Experiment gives AgAsSe2 (phase not stated) a formation enthalpy of -54.4 kJ/mol (298 K, EMF).
Task: estimate the HSEsol result for AgAsSe2 (R-3m, no. 166).
Answer: formation energy from the elements -0.10 eV/atom

Task: estimate the DFT-HSE06 result for terbium indate (P63cm, no. 185).
Answer: formation energy from the elements -2.66 eV/atom

Q: What does r2SCAN-L give for ThSi2-type barium digermanide (I41/amd, no. 141)?
A: The formation energy from the elements is -0.56 eV/atom.

Measurements on GaTi2 (P63/mmc) find a formation enthalpy of -117 kJ/mol (powder, 298 K, direct synthesis calorimetry).
Q: What does r2SCAN+rVV10 give for GaTi2 (P63/mmc, no. 194)?
A: The formation energy from the elements is -0.47 eV/atom.

Q: What does r2SCAN+rVV10, corrected for spin-orbit coupling give for sodalite-type WAl6Ca4O16 (I-43m, no. 217)?
A: The formation energy from the elements is -3.19 eV/atom.

Q: What does DFT-PBE give for orthorhombic zinc monoarsenide?
A: The formation energy from the elements is -0.13 eV/atom.

Task: estimate the HSE06+D3 result for L12 Fe3Pt (Pm-3m).
Answer: formation energy from the elements -0.23 eV/atom

Task: estimate the DFT-HSE06 result for BGO (I-43d, no. 220).
Answer: formation energy from the elements -1.47 eV/atom

Task: estimate the r2SCAN+rVV10 result for Sn2Ga2S5 (Pna21, no. 33).
Answer: formation energy from the elements -0.70 eV/atom

Q: What does vdW-DF-cx give for GaSm4SbS9 (Aea2, no. 41)?
A: The formation energy from the elements is -1.66 eV/atom.

Task: estimate the vdW-DF3-opt2 result for SnVFe2 (Fm-3m, no. 225).
Answer: formation energy from the elements -0.06 eV/atom

In experiments on IrY (Pm-3m), the formation enthalpy is -0.683 eV/atom (powder, direct synthesis calorimetry at 1473 K).
Q: What does DFT-r2SCAN give for B2 IrY?
A: The formation energy from the elements is -0.86 eV/atom.

Q: What does SCAN give for Ruddlesden-Popper ZrBa2S4?
A: The formation energy from the elements is -2.24 eV/atom.

Q: What does DFT-PBE give for TiCu3LiS4 (P-43m, no. 215)?
A: The formation energy from the elements is -0.85 eV/atom.

Q: What does rev-vdW-DF2 give for C15 Pt2Tm?
A: The formation energy from the elements is -1.12 eV/atom.

In experiments on OsSi (P213), the formation enthalpy is -65.2 kJ/mol (298 K).
Q: What does PET-MAD (a learned potential that was trained on r2SCAN), at its own relaxed structure and not DFT's give for B20 osmium monosilicide?
A: The formation energy from the elements is -0.36 eV/atom.

Task: estimate the r2SCANh result for dicobalt boride (I4/mcm, no. 140).
Answer: formation energy from the elements -0.09 eV/atom

Q: What does LAK give for NbCuK2S4 (Fddd, no. 70)?
A: The formation energy from the elements is -1.29 eV/atom.

Task: estimate the rev-vdW-DF2 result for In2Eu3P4 (Pnnm, no. 58).
Answer: formation energy from the elements -0.91 eV/atom

When Cu2Sb (P4/nmm) is measured, the formation enthalpy is -11.7 kJ/mol (298 K).
Task: estimate the DFT-r2SCAN result for dicopper antimonide (P4/nmm, no. 129).
Answer: formation energy from the elements 0.03 eV/atom

As measured, SnS (Pnma) has a formation enthalpy of -100 kJ/mol, or -0.5182 eV/atom (298 K).
Q: What does rev-vdW-DF2 give for herzenbergite (tin(II) sulfide)?
A: The formation energy from the elements is -0.54 eV/atom.

Experimentally, EuF3 (Pnma) has a formation enthalpy of -4.1045 eV/atom (orthorhombic, 298.15 K).
Task: estimate the revPBE+D3 result for orthorhombic europium trifluoride.
Answer: formation energy from the elements -3.58 eV/atom

As measured, HfMo2 (Fd-3m) has a formation enthalpy of -19.2 kJ/mol (powder, high-temperature direct synthesis calorimetry).
Q: What does OFR2 give for HfMo2 (Fd-3m)?
A: The formation energy from the elements is -0.15 eV/atom.

Q: What does PBE+D3 give for malayaite (SnCaSiO5)?
A: The formation energy from the elements is -2.58 eV/atom.